At the r²SCAN level, ilmenite-type zinc metasilicate in R-3 (at 2.5 GPa) shows a static dielectric constant ε_0 of 12.0.

According to vdW-DF2, orthorhombic CuZnSr3O5 in Imm2 has a cell volume per atom of 15.4 Å³ per atom.

At the GGA-PBEsol level, Ti2WSi6 in C222 shows a wavenumber of the lowest-lying optical phonon at the Brillouin zone centre (negative if imaginary) of 122.9 1/cm.

According to PET-OMat-S (machine-learned potential), Mn2SnS4 in Cmmm (remark: without LO-TO splitting) has a maximum zone-center phonon frequency (no LO-TO splitting) of 290 1/cm.

According to HSE, tetragonal AlIn2Hf in I-4m2 has a B_0 of 94 GPa.

According to GGA-PBEsol, tetragonal FeMnLaGe2 in I-4m2 (on the lattice of LaMnFeSi2) has a net magnetization of 0.52 Bohr magnetons per atom.

According to r2SCAN+D3(BJ)-ATM, LuSc3O6 in R3 has a mean clamped-ion dielectric constant of 4.302, a directionally averaged long-wavelength refractive index of 2.074 and an optical birefringence (extraordinary minus ordinary) of -0.070.

According to GGA-PBEsol, monoclinic InAlS2Se in Cc has a static dielectric constant ε_0 of 8.4.

According to HSE, A15 Cr3Pt in Pm-3n (at 3 GPa) (remark: doubtful: the run may have ended in a false, metastable or unconverged electronic or spin state) has a wavenumber of the lowest-lying optical phonon at the Brillouin zone centre (negative if imaginary) of -383.3 1/cm.

At the r2SCAN+D4 level, tetragonal Cu2BeSiS4 in I-42m (+2% biaxial strain in the (100) plane) shows a calculated energy gap of 1.83 eV.

According to r2SCAN+D3(BJ), tetragonal V3S2 in I4/mmm has a cell volume per atom of 14.3 Å³ per atom.

According to PET-OMat-S (machine-learned potential), cubic MnZrSr2O6 in Fm-3m (remark: not the ground state; without LO-TO splitting) has a maximum zone-center phonon frequency (no LO-TO splitting) of 780 1/cm.

According to r2SCAN-L, hexagonal InZnMg in P-62m has an average DOS within approximately ±0.2 eV of the Fermi level of 0.318 states/eV per atom.

At the PET-OMat-S (machine-learned potential) level, triclinic GaZn3 in P-1 shows a highest phonon frequency at q = 0 for the cell used in the calculation of 224.1 1/cm.

At the r²SCAN level, orthorhombic Pb2MgSSe2 in Cmc21 (remark: without LO-TO splitting) shows a maximum zone-center phonon frequency (no LO-TO splitting) of 298 1/cm.

At the HSE level, monoclinic CsC2O2 in C2/m (-2.4% uniaxial strain along [010]) shows a calculated energy gap of 4.20 eV.

At the r²SCAN level, monoclinic Cu4Si2Te5S in Cm shows a ΔE_f of -0.14 eV/atom.

According to WC, TiCu2Ga in F-43m has a cell volume per atom of 13.3 Å³ per atom.

According to PET-OMAD-S (machine-learned potential), TiCu2Al in Fm-3m has a cell volume per atom of 13.2 Å³ per atom. When it is measured, the volume is 13.66 Å³/atom (diffraction).

According to GGA-PBEsol, monoclinic Sr2Sb2O2S3 in C2/m (-2.4% biaxial strain in the (001) plane) (remark: doubtful) has a mean clamped-ion dielectric constant of 9.237 and a directionally averaged long-wavelength refractive index of 3.039.

At the LDA+SOC level, orthorhombic Co2Fe2MnSc in Imm2 shows a calculated energy gap of 0.00 eV.

At the Stillinger-Weber (force field) level, orthorhombic Hg6STe5 in C222 shows a wavenumber of the lowest-lying optical phonon at the Brillouin zone centre (negative if imaginary) of 45.34 1/cm.

At the r²SCAN level, tetragonal ZrMg3 in P4/mmm shows a lattice parameter along the a axis of 3.192 Å, a lattice constant c of 8.669 Å, a density of 3.086 g/cm³ and a mean nearest-neighbour (NN) spacing of 3.119 Å.

At the HISS level, trigonal Sn2CuNiCo in P3m1 (-2% biaxial strain in the (11-20) plane) shows a calculated energy gap of 0.00 eV.

At the r²SCAN level, trigonal BiPbPtO6 in P312 (+1.2% biaxial strain in the (0001) plane) shows a cell volume per atom of 14.0 Å³ per atom.

At the MACE-MPA-0+D3(BJ) (machine-learned potential) level, trigonal TiHf2S6 in P-3m1 (remark: without LO-TO splitting) shows a maximum zone-center phonon frequency (no LO-TO splitting) of 343 1/cm.

According to rVV10, GeMoTe3 in R-3 has an average DOS within approximately ±0.2 eV of the Fermi level of 0.376 states/eV per atom, a degree of spin polarisation around E_F of 33.88 % and a highest spin magnetic moment among all atomic sites of 2.189 μ_B.

At the r2SCAN+SOC level, B2 RuAl in Pm-3m (-2.4% uniaxial strain along [001]) shows an average DOS within approximately ±0.2 eV of the Fermi level of 0.733 states/eV per atom, a mean magnitude of the group velocity on the Fermi surface of 5.842 10⁵ m/s, an isotropically averaged Drude plasma energy of 7.955 eV, an ab-plane unscreened plasma frequency of 7.912 eV, a bare c-axis plasma frequency ω_p,c of 8.042 eV and an orientationally averaged ρλ figure of merit of 5.673 10⁻¹⁶ Ω m².

According to r²SCAN, scrutinyite (plumbic oxide) (+1.2% shear strain between [001] and [100]) (remark: without LO-TO splitting) has a maximum zone-center phonon frequency (no LO-TO splitting) of 623 1/cm. In experiments on unstrained PbO2 (P42/mnm), the highest zone-centre phonon is 653 cm⁻¹ (Raman).

At the GGA-PBEsol level, rhombohedral SnMnNa2I6 in R3 shows a B_0 of 21 GPa.

At the r²SCAN level, hexagonal lanthanum sesquioxide (+0.8% biaxial strain in the (10-10) plane) shows a wavenumber of the lowest-lying optical phonon at the Brillouin zone centre (negative if imaginary) of 101.4 1/cm, an isotropic average of the lattice thermal conductivity tensor at 300 K of 3.573 W/m-K, a lattice thermal conductivity κ_⊥ (normal to c) at 300 K of 3.655 W/m-K, a c-axis lattice thermal conductivity at 300 K of 3.409 W/m-K and an average κ_L at 300 K (isotopically pure) of 3.574 W/m-K.

According to GGA-PBEsol, trigonal PtNiSb2 in P-3m1 has an elastic constant C13 of 102.5 GPa, an elastic constant C33 of 222.2 GPa, an elastic constant C44 of 51.17 GPa, a polycrystalline Poisson's ratio ν (Hill average) of 0.349, a polycrystalline longitudinal elastic wave velocity v_l of 4.189 km s⁻¹ and an isotropic aggregate V_S of 2.017 km s⁻¹.